First-principles data

Crystal	Symmetry	System	lab value	Theory	Computed band gap [eV]
Cu3AsTe2Se2	#5	+3% [001] uniaxial strain	-	HSEsol+SOC	0.0
In2WO6	P-31m	-	-	HSE12+SOC	4.5
NiPt2YB	#123	-	-	r2SCAN	0.0
ordered AlP0.5Sb0.5	#160	under 2 GPa pressure	-	SOGGA11-X	2.7
Ti5Ta3	#123	-	-	HSE06	0.0
CdSiBi2	I-42d	-1% uniaxial strain along [100]	-	sX-LDA	0.0
PdPtAl2	#123	-	-	HSE12s	0.0
LiHF	C2/m	-	-	rev-vdW-DF2	7.2
La4Sc	R-3m	at 2 GPa	-	LDA	0.0
CuIrTi	#63	-	-	BEEF-vdW	0.0
Ba2Ca2IBr7	Cm	on the lattice of Sr2Ca2IBr7	-	r2SCAN+rVV10	4.2
PbCl3	#225	-	-	vdW-DF3-opt2	0.4
Bi2CoO6	#162	-	-	HLE17	0.0
ordered Cd0.25Hg0.75Te	#215	-	-	PBEsol	0.0
HfHgBr6	#148	-	-	r2SCAN0	3.4
Tl2MgCa	#225	-	-	HSE06	0.0
VNb2Ti	#216	-	-	OFR2	0.0
FeAuO2	#166	-	-	BEEF-vdW	0.0
Zn2Cu2Ca3P4	#164	-	-	WC	0.0
ordered In0.6Ga0.4As0.4P0.6	#160	-	-	HISS	1.1
potassium lutetium sulfide (KLuS2)	#166	-	optical gap = 4.03 eV (at room temperature, by photoluminescence excitation, on Eu-doped single-crystalline platelets)	PBEsol	2.1
BaCa3Ag2	P4mm	-	-	HISS	0.0
CdHg3O4	Pm-3m	-	-	rMS-RPBEl	0.0
PdPtRhZr	#47	-	-	HSEsol+SOC	0.0